DFT results

When Ba2Pd2S3Se (#5) is calculated with HSE06, the volume is 26.6 Å³ per atom. When RhCo7 (P-6m2) (+2.4% biaxial strain in the (11-20) plane, other dimensions held) is calculated with PET-OMat-S (machine-learned potential), the energy relative to the unstrained cell is 16.05 meV/atom and the mean in-plane stress, positive in tension is 9.185 GPa. When BeHg9Mg2S6Te6 (#8) is calculated with r²SCAN, the lattice constant a is 7.560 Å, the lattice constant b is 13.08 Å, the lattice constant c is 14.33 Å, the density is 6.716 g/cm³, the mean distance to the nearest neighbour is 2.523 Å and the β of the conventional cell is 100.1 °. When Mn5Ta4V (#123) is calculated with PBEsol, the bulk modulus is 258 GPa. When sulfur (#154) (biaxially strained by +4.5% in the (11-20) plane, cell otherwise fixed) is calculated with HSE06+D3, the calculated smallest direct gap is 3.128 eV, the hole mass (harmonic mean over directions) is 1.477 m_e, the energy relative to the unstrained cell is 22.54 meV/atom and the mean in-plane stress, positive in tension is 2.857 GPa. When CuHgScTe3 (#8) is calculated with HSE06, the calculated smallest direct gap is 1.602 eV. When CdLiYb (#187) (-4.5% uniaxial deformation along [11-20], cell otherwise fixed) is calculated with SevenNet-l3i5 (machine-learned potential), the energy relative to the unstrained cell is 7.799 meV/atom and the uniaxial stress, positive in tension is -2.117 GPa. We ran PET-OMat-S (machine-learned potential) on A15 Nb3Si (#223) ((111) biaxial strain, ε = -1.2%) and found that its volume is 16.6 Å³ per atom. Experiment gives unstrained Nb3Si (Pm-3m) a volume of 18.79 Å³/atom (diffraction). We ran HSE06 on BaLa5S8 (I-4) and found that its formation energy is -2.38 eV per atom. When Pt3Ta4 (#191) is calculated with EAM (force field), the bulk modulus is 183 GPa. When BiCuIn2Se2 (#119) is calculated with PBEsol, the bulk modulus is 50 GPa. When C6H2B2Cl2Se4 (#2) (P = 2 GPa) is calculated with rVV10 (remark: doubtful), the hole mass (harmonic mean over directions) is 1.738 m_e. We ran LAK on K2SrPbSn2O7 (P3) and found that its onset of strong absorption (10 per μm) is 3.409 eV, its reflectance at 589 nm is 10.06 %, its refractive index at 589 nm is 1.929, its extinction coefficient at 589 nm is 0.000, its refractive index at 193 nm is 1.636 and its extinction coefficient at 193 nm is 0.763. We ran r²SCAN on L12 Pd3Sn (#221) ((111) biaxial strain, ε = +3%) and found that its energy relative to the unstrained cell is 22.20 meV/atom and its mean in-plane stress, positive in tension is 6.766 GPa. When As2In3NaSe2 (#115) is calculated with PBEsol, the shear modulus (Hill average) is 12.23 GPa, the Young's modulus (Hill average) is 33.28 GPa, the elastic constant C11 is 74.33 GPa, the elastic constant C12 is 16.52 GPa and the elastic constant C13 is 30.34 GPa. When AgMgZr (#129) is calculated with PBEsol, the bulk modulus is 74 GPa. When N4Nb2VZr (#10) (AFM, alternating (010) planes) is calculated with PBEsol (remark: doubtful: differences from other cells or methods may come from unequal k-meshes, smearings or other settings), the energy relative to the ferromagnetic start is -8.34 meV per V atom. When ZrSe3 (Cmcm) (at 3 GPa) is calculated with LDA, the density of states within about 0.2 eV of the Fermi level is 0.103 states/eV per atom. When Ag7Cu2 (#162) (P = 6 GPa) is calculated with HSE03, the volume is 15.7 Å³ per atom. We ran DD-RSH-CAM on ClH2ISi (#33) and found that its calculated smallest direct gap is 7.079 eV. When La2PdHgSb2O2 (P-4m2) is calculated with PBEsol, the density of states within about 0.2 eV of the Fermi level is 0.323 states/eV per atom. When MnB (I41/amd) (at 10 GPa) is calculated with r²SCAN, the lattice constant a is 2.925 Å, the lattice constant c is 15.15 Å, the density is 6.740 g/cm³, the mean distance to the nearest neighbour is 1.971 Å and the mean distance from the Mn site to its 7 nearest neighbours is 2.160 Å. When MnB (Pnma) at ambient pressure is measured, the density is 6.12 g/cm³ (288 K). We ran PBEsol on Co3Ge4IrNi4 (#156) and found that its magnetic moment is 0.05 μB per atom. When Al3Pt2 (#164) (+2% uniaxial deformation along [11-20], cell otherwise fixed) is calculated with LAK, the density of states within about 0.2 eV of the Fermi level is 0.166 states/eV per atom.